Computed values

Crystal & Symmetry & System & Theory & Remark & Volume [Å^3/atom] & measured \\
\hline
HInO$_{2}$ & Pmn2$_{1}$ & ε$_{biax}$ = -1.2% in the (001) plane & PET-OMat-S (machine-learned potential) & - & 10.3 & unstrained HInO2 (Pmn21): volume 9.80 Å³/atom (diffraction) \\
WS$_{3}$ (tungsten(VI) sulfide) & P6/mmm & - & GFN1-xTB (tight binding) & - & 27.6 & - \\
MgSiAs$_{2}$O$_{8}$ & Amm2 & -1% [010] uniaxial strain & PET-MAD-S 1.6 (machine-learned potential) & - & 11.1 & - \\
rock-salt rubidium hydride & Fm$\bar{3}$m & - & r2SCAN & - & 27.1 & volume 27.50 Å³/atom (diffraction) \\
Hf$_{5}$NbC$_{6}$ & C2/m & - & PBE & - & 12.3 & - \\
CrMoN$_{2}$ & P$\bar{3}$m1 & ε$_{biax}$ = -2% in the (10$\bar{1}$0) plane & SevenNet-l3i5 (machine-learned potential) & - & 9.3 & - \\
cubic MgPb$_{2}$TeO$_{6}$ & - & ε$_{biax}$ = +0.75% in the (001) plane & PET-OMAD-S (machine-learned potential) & - & 13.1 & unstrained MgPb2TeO6 (Fm-3m): volume 12.72 Å³/atom (diffraction) \\
Ti2GeSi3 & C2 & -3% biaxial strain in the (001) plane & PBEsol & - & 13.5 & - \\
BaSrZrTiO$_{6}$ & Pmm2 & - & LDA & - & 13.1 & - \\
Co$_{4}$HfNbSi$_{4}$ & Cmmm & ε$_{biax}$ = +0.8% in the (010) plane & MACE-MPA-0 (machine-learned potential) & - & 13.1 & - \\
Pb2CaI6 & P3m1 & - & SevenNet-l3i5+D3(BJ) (machine-learned potential) & - & 41.1 & - \\
Sn$_{6}$Ge$_{2}$SSe$_{5}$Te$_{2}$ & Pm & - & PBEsol & - & 26.0 & - \\
Ba$_{6}$ZrSnO$_{2}$ & P4/mmm & - & PET-MAD-S 1.6 (machine-learned potential) & - & 33.2 & - \\
MoCu5 & R-3c & - & LDA & - & 11.8 & - \\
CuBiN2 & I-42d & - & LDA & - & 14.0 & - \\
WZ indium monophosphide & - & - & r2SCAN & - & 25.7 & InP (F-43m): volume 25.27 Å³/atom (diffraction) \\
Al$_{2}$SbBr & P$\bar{6}$m2 & - & LDA & - & 27.3 & - \\
AuCu$_{3}$Ge$_{4}$ & P2/m & - & PBEsol & - & 16.1 & - \\
Sc$_{3}$SnB & Pm$\bar{3}$m & under 6 GPa pressure & LDA & - & 17.8 & Sc3SnB (Pm-3m) at ambient pressure: volume 19.10 Å³/atom (diffraction) \\
HfZrO4 & P-4m2 & +1.2% biaxial strain in the (001) plane & PET-OMAD-S (machine-learned potential) & - & 11.2 & - \\
Au3Cu3Sn2 & Amm2 & - & PBE & doubtful: it relaxed to a cell whose proportions differ from the given one's by over 8% & 17.6 & - \\
CuPt-ordered InGaP2 & R3m & +1.5% uniaxial strain along [0001] & GFN1-xTB (tight binding) & - & 24.3 & - \\
tetragonal InGaAl2N4 & #111 & - & PBE & - & 12.1 & - \\
double perovskite Ca$_{2}$TiSiO$_{6}$ & - & ε$_{biax}$ = +4.5% in the (001) plane & rigid-ion Morse (force field) & - & 10.9 & unstrained Ca2TiSiO6 (Fm-3m): volume 10.17 Å³/atom (diffraction) \\
GaAlNP & Cm & ε$_{biax}$ = -0.8% in the (001) plane & PBEsol & - & 14.9 & - \\
Zn$_{2}$SeTe & R3m & ε$_{biax}$ = -1% in the (0001) plane & PET-MAD-S 1.6 (machine-learned potential) & - & 25.2 & - \\
Sr2TaSnO6 & P4/mmm & - & PET-OMat-S (machine-learned potential) & - & 14.1 & - \\
cuprite (red copper oxide) & - & - & PBEsol & - & 12.5 & volume 12.96 Å³/atom (diffraction) \\
SnSiGe$_{2}$O$_{8}$ & C2/m & C2/m-ordered, unlike-pair fraction 33% & PBE & - & 10.0 & - \\
MgZnSe$_{2}$ & P3m1 & +0.5% [1$\bar{1}$00] uniaxial strain & MACE-MPA-0 (machine-learned potential) & - & 25.6 & - \\
KPbCl3 & Pm-3m & - & SCAN & - & 35.4 & - \\
L12 PdCu$_{3}$ & Pm$\bar{3}$m & ε$_{biax}$ = +1% in the (111) plane & WC & - & 12.5 & unstrained PdCu3 (Pm-3m): volume 12.56 Å³/atom (diffraction) \\